First-principles data

compound  space group  system  method  result  lab value
In3Au6BiSb2  Cm  -  HSE06  mean density of states in a window of roughly ±0.4 eV centred on EF 0.296 states/eV per atom  -
TiAu4Zn3  P4/mmm  neutral Au-on-Ti antisite, 32-atom cell  HSEsol  mean density of states in a window of roughly ±0.4 eV centred on EF 0.368 states/eV per atom  -
gupeiite (triiron silicide)  -  -  TM  mean density of states in a window of roughly ±0.4 eV centred on EF 0.866 states/eV per atom; degree of spin polarisation around EF 16.91 %; highest spin moment of any atom 2.462 μ_B  ordered moment 1.2 μB (for Fe)
Ti₂IrCo intermetallic  R3̄m, rhombohedral  Pt_Co, 1 in every 8 substituted  r2SCAN  mean density of states in a window of roughly ±0.4 eV centred on EF 0.636 states/eV per atom; degree of spin polarisation around EF 1.22 %; total magnetization of the cell 1.631 μ_B; highest spin moment of any atom 1.689 μ_B  -
sodium zinc antimonide  P4/nmm, tetragonal  Naᵢ⁰, -1.5% biaxial strain in the (001) plane, 24-atom supercell  TPSS  mean density of states in a window of roughly ±0.4 eV centred on EF 0.166 states/eV per atom  -
AuCuIn₂Sn₄ intermetallic  P3m1, trigonal  Cu_Sn⁰ (next to 3 Au and 3 In), supercell size: 32 atoms  HSE06  mean density of states in a window of roughly ±0.4 eV centred on EF 0.402 states/eV per atom  -
Hf₂Zr₂VN₅ (hafnium zirconium vanadium nitride)  R3̄m, rhombohedral  S_N (next to 3 Hf and 3 Zr), 1 in every 20 substituted  r2SCAN  mean density of states in a window of roughly ±0.4 eV centred on EF 0.370 states/eV per atom; degree of spin polarisation around EF 27.27 %  -
Ru₂Ni₃Cu₂ intermetallic  R3m, rhombohedral  Ag_Cu (next to 6 Cu and 6 Ni), dopant: Ag, 12.5%  PBEsol  mean density of states in a window of roughly ±0.4 eV centred on EF 1.234 states/eV per atom; degree of spin polarisation around EF -10.82 %; total magnetization of the cell 2.335 μ_B; highest spin moment of any atom 0.346 μ_B  -